We ran PBEsol on Fe3Co2Ni [#123] (-2.4% biaxial strain in the (001) plane) and found that its net magnetic moment μ is 2.04 μB/atom. We ran PBE on RhPtAl2 [#123] (remark: without LO-TO splitting) and found that its highest phonon wavenumber at q = 0 (without LO–TO splitting) is 374 cm-1. We ran PBE on AuZn2Sn2 [#37] (+1.5% uniaxial strain along [010]) and found that its volume per atom is 22.1 Å³/atom. When WMoS2Se2 [#8] (-0.75% biaxial strain in the (100) plane) is calculated with PBE+D3(BJ), the calculated minimum direct band gap is 1.322 eV. When WMoS2Se2 (alloy, P63/mmc) is measured, the optical gap is 1.74 eV (nanostructure, UV-Vis absorbance). We ran PBEsol on Zn2SeS [#156] and found that its min. optical phonon freq. at Γ (imag. as negative) is 45.00 cm-1, its orientationally averaged electronic relative permittivity εr,∞ is 6.638 and its polarization-averaged long-wavelength refractive index is 2.576. When AlGaO3 [#8] is calculated with PBE (remark: without LO-TO splitting), the highest phonon wavenumber at q = 0 (without LO–TO splitting) is 759 cm-1. We ran LDA on B2 potassium iodide (+0.8% biaxial strain in the (110) plane) and found that its strain energy is 0.445 meV/atom and its mean in-plane normal stress in the tension-positive convention is 0.245 GPa. We ran PET-OMat-S (machine-learned potential) on TiCoPt3Si10 [#160] and found that its Hill-averaged shear modulus GH is 39.20 GPa, its VRH-averaged elastic modulus E is 106.9 GPa, its elastic stiffness coefficient c11 is 185.2 GPa, its elastic stiffness coefficient c12 is 105.0 GPa, its elastic stiffness coefficient c13 is 89.47 GPa and its elastic stiffness coefficient c33 is 246.8 GPa. When WMo3N4 [P-3m1] (-2.25% uniaxial strain along [0001]) is calculated with PBEsol, the volume per atom is 9.8 Å³/atom. When bismuth tungsten oxide [#41] (+1.6% uniaxial strain along [001]) is calculated with PBEsol, the maximum first-shell bond length around tungsten is 1.865 Å and the average strain perpendicular to the loading direction is -0.254 %. We ran WC on TaNb3C2N2 [#25] (+0.5% biaxial strain in the (001) plane) and found that its calculated energy gap is 0.00 eV. When SbVS4 [#187] (no spin) is calculated with PBE+D3(BJ), the total energy referenced to the ferromagnetically initialised calculation is 38.34 meV per V atom.